Computed values

## antimony sulfoiodide (SbSI) (#59)
r2SCAN+D4 results
energy of formation: -0.3 eV per atom
expt.: SbSI (phase not stated): formation enthalpy -25.4 kcal/mol, or -0.367 eV/atom (vapour pressure measurement)

## potassium hexahydro-closo-hexaborate (K2B6H6) (#225)
r2SCAN meta-GGA results
energy of formation: -0.4 eV per atom

## NiSnSe (#29)
GGA-PBE results
energy of formation: -0.3 eV per atom

## geikielite (magnesium titanate)
GGA-PBE results
energy of formation: -3.0 eV per atom
expt.: formation enthalpy -1570 kJ/mol (298 K, Kubaschewski's thermochemical tables)

## dolomite-type BaTi(BO3)2 (R-3)
HSE06 hybrid DFT results
energy of formation: -2.9 eV per atom

## Na2MgSn (#63)
GGA-PBE results
energy of formation: -0.1 eV per atom

## Ti4VO5 (#12), non-spin-polarized
r2SCAN meta-GGA results
energy of formation: -2.7 eV per atom

## SrIr3GaSi (P-6m2)
r2SCAN meta-GGA results
energy of formation: -0.7 eV per atom